Simulation summary

formula & space group & case & method & result & experiment \\
\hline
orthorhombic MnCoNi2B2 & Fmm2 & - & DFT-PBEsol & mean atomic volume 8.6 Å³ per atom & - \\
triclinic ordered Sb2Se0.5Te2.5 & P-1 & neutral Se antisite on the Te site (site 1 of 3), supercell size: 30 atoms & DFT-PBEsol & average outward relaxation of the first-neighbor shell around the defect -0.046 angstrom; largest atomic shift in the host crystal 0.061 angstrom & - \\
orthorhombic ordered Ga0.125Al0.875 & Cmmm & - & DFT-PBE & density of states within about 0.4 eV of the Fermi energy 0.387 states/eV per atom & - \\
tetragonal Fe2As & P4/nmm & (100) facet, thickness t = 7.1 Å & DFT-PBEsol & mean nearest-neighbor separation 2.398 angstrom; film thickness measured between the outermost atomic centers 6.143 angstrom; shortest nearest-neighbor distance 2.365 angstrom & - \\
triclinic SiO2 & P1 & Ga dopant on a Si site (site 4 of 4), 1 in every 8 substituted & PBEsol+D3(BJ) & total spin magnetic moment of the cell 1 Bohr magnetons; largest single-site spin moment (m_max) 0.230 Bohr magnetons & - \\
orthorhombic GeSi2N4 & Imma & neutral Si vacancy (4-fold site), supercell size: 56 atoms & DFT-r2SCAN & total spin magnetic moment of the cell 3.929 Bohr magnetons; largest single-site spin moment (m_max) 0.505 Bohr magnetons & - \\
Zr3Si & P42/n & (100) surface, 10.9 Å film & DFT-PBEsol & surface energy per unit area 2.06 J m-2 & - \\
ε-Cu3Sn & Pmmn & - & DFT-PBEsol & mean atomic volume 13.8 Å³ per atom & volume 14.05 Å³/atom (diffraction) \\
Ge5C3 & P-43m & - & DFT-r2SCAN & ρ 5.765 g cm⁻³; mean nearest-neighbor separation 2.084 angstrom; cell length a 4.863 angstrom; average distance between C and its 4 nearest neighbours 2.059 angstrom; average distance between Ge and its 4 nearest neighbours 2.140 angstrom & - \\
GaS & - & sheet & DFT-PBE & CBM depth below vacuum 3.82 eV & - \\
Cs2LiCl3 & Cmcm & (110) surface, 12.6 Å film & PBE+D3 & CBM depth below vacuum 1.19 eV & - \\
orthorhombic TiSi & Cmmm & (010) facet, thickness t = 10.3 Å & PBE+rVV10L & vacuum work function 3.75 eV & - \\
rhombohedral Li4AgInSn2 & R-3m & - & DFT-PBE & density of states within about 0.4 eV of the Fermi energy 0.269 states/eV per atom & - \\
orthorhombic ordered Hf0.5Ti0.5O2 & P2_12_12 & (010) facet, thickness t = 5.1 Å & DFT-PBEsol & mean nearest-neighbor separation 1.858 angstrom; film thickness measured between the outermost atomic centers 4.089 angstrom; shortest nearest-neighbor distance 1.793 angstrom & - \\
monoclinic W2MoS5Te & Cm & - & GLLB-SC & harmonic mean of the directional hole effective masses 0.833 m0 & - \\
SnSi3CGe3 & Cm & (010) surface, 9.6 Å film & DFT-PBEsol & surface energy per unit area 1.16 J m-2 & - \\